DFT results

According to PET-OMat-S (machine-learned potential), orthorhombic NbZrCN (No. 47) (3 + 3 superlattice) has an atomic volume of 11.9 A^3/atom. At the PET-MAD-S 1.6+D3(BJ) (machine-learned potential) level, an ultrathin sheet of HfSSe (two layers, parallel, S over S) shows an adhesion energy between the two layers of 0.334 J/m². According to DFT-PBE, orthorhombic Li3PSe2S2 (No. 42) (1 + 1 superlattice) has a mass density of 2.633 g/cc, an average nearest-neighbor distance of 2.267 angstrom, a unit cell dimension a of 8.160 angstrom, a b-axis length of 8.188 angstrom, a c of 10.34 angstrom and an average bond length from Se to its 4 closest atoms of 2.479 angstrom. At the DFT-PBEsol level, hexagonal WTaN2 (No. 187) shows a heat of formation of -0.81 eV/atom. According to DFT (LDA), monoclinic ZrHfSe2Te2 (No. 8) (1 + 1 superlattice) has a density of states within about 0.4 eV of the Fermi energy of 0.231 states/eV per atom. According to r2SCAN+D3(BJ), an ultrathin sheet of GaInSeTe (two layers, turned 180°, Se over In) (remark: doubtful) has an electron affinity of 4.50 eV. At the SCAN level, monoclinic MoZr2HfC4 (No. 8) shows a calculated bandgap energy of 0.00 eV. At the MS2 level, an ultrathin sheet of GaS (two layers, parallel, S over Ga) shows an IP of 6.17 eV. At the DFT-PBE level, Heusler Co2FeGe (Fm-3m) shows a net magnetization of 1.39 μ_B/atom. Experimentally, it has a net moment of 1.44 μB/atom. At the LDA (VWN) level, an ultrathin sheet of GaInSSe (two layers, turned 180°, Se over a hollow) shows a calculated bandgap energy of 0.97 eV. According to DFT-PBE, hexagonal SnGaCu6 (No. 187) (1 + 1 superlattice) has a mass density of 8.588 g/cc, an average nearest-neighbor distance of 2.622 angstrom, a unit cell dimension a of 5.445 angstrom, a c of 4.291 angstrom, an average bond length from Sn to its 12 closest atoms of 2.718 angstrom and an average bond length from Ga to its 12 closest atoms of 2.696 angstrom. At the DFT-r2SCAN level, monoclinic NbTaZr2C2N2 (No. 7) (2 + 2 superlattice) (remark: doubtful: it includes the strain energy of another functional's geometry) shows a heat of formation of -1.25 eV/atom. At the DFT-PBE level, tetragonal PbSnGeSi (No. 115) (4 + 4 superlattice) (remark: doubtful: the k-mesh, or the interpolation on it, may be too coarse) shows a density of states within about 0.4 eV of the Fermi energy of 0.096 states/eV per atom. At the rigid-ion Morse (force field) level, orthorhombic Ti2SrBaO6 (No. 25) (1 + 1 superlattice) (remark: doubtful) shows an atomic volume of 12.4 A^3/atom. According to DFT (LDA), Zr3CN (R-3) has an atomic volume of 14.3 A^3/atom. At the DFT-PBEsol level, monoclinic Mn2AsP (No. 14) (2 + 2 superlattice) (remark: doubtful) shows a heat of formation of -0.54 eV/atom.